crystal, space group, case, theory, remark, result, lab value
tetragonal ZrTiCo2Bi2 intermetallic, No. 115, -, r2SCAN, -, density 9.913 g/cm³; mean distance to the nearest neighbour 2.630 Å; lattice constant a 4.308 Å; lattice constant c 6.093 Å; mean distance from the Bi site to its 4 nearest neighbours 2.638 Å, -
orthorhombic AgCu2Sn intermetallic, No. 38, +2% biaxial strain parallel to (100), PBEsol, -, lattice constant a 4.283 Å; lattice constant b 5.777 Å; lattice constant c 10.16 Å; density 9.347 g/cm³; mean distance to the nearest neighbour 2.673 Å; shortest distance from Ag to its first shell of neighbours 2.688 Å, -
AlGaP2, P3m1, -, PBEsol, -, density 3.245 g/cm³; mean distance to the nearest neighbour 2.360 Å; lattice constant a 3.848 Å; lattice constant c 6.333 Å; mean distance from the Al site to its 4 nearest neighbours 2.363 Å, -
layered lithium niobite, -, "(11-20)-plane biaxial strain: +1%, cell clamped out of plane", PBEsol, -, mean distance to the nearest neighbour 2.122 Å; shortest distance from Nb to its first shell of neighbours 2.129 Å; longest distance from Nb to its first shell of neighbours 2.138 Å, -
hexagonal-diamond germanium, -, -, PBE, -, lowest optical phonon at the zone centre (negative if imaginary) 52.08 cm⁻¹, -
trigonal AlBN2, No. 156, shear strain of +1.5% between the [1-100] and [11-20] directions, PET-MAD-S 1.6 (machine-learned potential), -, energy relative to the unstrained cell 0.771 meV/atom; shear stress 2.028 GPa, -
trigonal Ba3SrNb2O9 (barium strontium niobium oxide), No. 164, -, PBEsol, -, volume 15.5 Å³/atom, Ba3SrNb2O9 (P63/mmc): volume = 16.33 Å³/atom (diffraction)
Hf2ZrTiO8, I-42m, -, PBEsol, -, formation energy -3.48 eV/atom, -
Mo2SeTe3, -, "free-standing 2D crystal, uniaxial strain of -1% parallel to the shortest primitive vector", PBE, -, lattice constant a 3.452 Å; lattice constant b 6.048 Å; mean distance to the nearest neighbour 2.636 Å; height between the outermost atoms 3.697 Å; shortest distance from Te to its first shell of neighbours 2.715 Å; longest distance from Te to its first shell of neighbours 2.738 Å, -
Sb4SeTe5, -, "sheet, +2% biaxial strain in its plane", GLLB-SC, -, calculated smallest direct gap 1.242 eV, -
tetragonal Sn3MgO4 (tin magnesium oxide), No. 99, -, HSE06@PBE, -, calculated band gap 1.47 eV, -
Mn2As, P-62m, -, PBE, -, volume 13.5 Å³/atom, Mn2As (P4/nmm): volume = 14.86 Å³/atom (diffraction)
CdZnS2, P3m1, -, PBE, -, electron effective mass 0.14 m_e, -
tetragonal Au2BrCl, No. 109, -, PBE+D3(BJ), -, volume 26.3 Å³/atom, -
cubic CsK3Cl4 (cesium potassium chloride), No. 221, -0.8% biaxial strain parallel to (001), HSE06, -, calculated smallest direct gap 5.821 eV, -
Cu4Zn4AsP3, P-43m, -3% biaxial strain in the (001) plane, r2SCAN+rVV10, doubtful, energy relative to the unstrained cell 9.882 meV/atom, -
orthorhombic HfTi2NbO8 (hafnium titanium niobium oxide), No. 65, -, PBE, doubtful, density of states within about 0.4 eV of the Fermi level 0.367 states/eV per atom; spin polarisation near the Fermi level 10.69 %, -
trigonal CdSiNSb, No. 156, -, MACE-MPA-0 (machine-learned potential), -, volume 21.6 Å³/atom, -
monoclinic gallium niobate, No. 12, -, HSE06@PBE, -, calculated band gap 5.59 eV, -
orthorhombic lithium iron silicate, No. 31, -, PBE+U, -, formation energy -2.58 eV/atom, -
hexagonal LaZn2 intermetallic, No. 191, at 3 GPa, CHGNet 0.3.0 (machine-learned potential), doubtful: it relaxed to a cell whose proportions differ from the given one's by over 8%, volume 22.1 Å³/atom, LaZn2 (Imma) at ambient pressure: volume = 23.00 Å³/atom (diffraction)
Cd2SSe, P3m1, at 0.5 GPa, PBE+D4, without LO-TO splitting, highest zone-center phonon 265 cm-1, -
monoclinic TaSnSe4 (tantalum tin selenide), No. 10, -, rSCAN, -, density of states within about 0.2 eV of the Fermi level 0.399 states/eV per atom, -
cubic perovskite BTO, -, -2% biaxial strain parallel to (111), PBE, -, volume 12.7 Å³/atom, "unstrained BaTiO3 (Pm-3m): volume = 13.14 Å³/atom (298 K, diffraction)"
trigonal CsLi3S2 (cesium lithium sulfide), No. 164, -1% biaxial strain parallel to (0001), PW91, -, volume 33.6 Å³/atom, -
orthorhombic YAl2N3 (yttrium aluminum nitride), No. 71, -, PBE, -, calculated smallest direct gap 1.959 eV, -
rocksalt silicon carbide, No. 225, -, MS2, -, density of states within about 0.2 eV of the Fermi level 0.120 states/eV per atom, -
monoclinic ZnC2Se2, No. 7, at 2 GPa, PBEsol, -, longest distance from Se to its first shell of neighbours 2.065 Å; change in volume -3.060 %, -
Rb3Mn8O17, Cm, -, PBE+U, -, formation energy -1.82 eV/atom, -
MnP, Pnma, -, PBEsol, -, density of states within about 0.2 eV of the Fermi level 1.053 states/eV per atom, -
CaF2-type cobalt disilicide, -, -2% uniaxial strain parallel to [111], PBEsol, -, lattice constant a 5.298 Å; density 5.144 g/cm³; mean distance to the nearest neighbour 2.277 Å; shortest distance from Si to its first shell of neighbours 2.277 Å; longest distance from Si to its first shell of neighbours 2.300 Å; mean transverse strain 0.558 %, "unstrained CoSi2 (CaF2 structure, Fm-3m): a = 5.356 Å (298 K); unstrained CoSi2 (cubic, Fm-3m): density = 4.95 g/cm³"
orthorhombic SnGeSi2O8, No. 35, -0.8% biaxial strain parallel to (100), rigid-ion Morse (force field), -, "energy relative to the unstrained cell 2.183 meV/atom; mean in-plane stress, positive in tension -4.592 GPa", -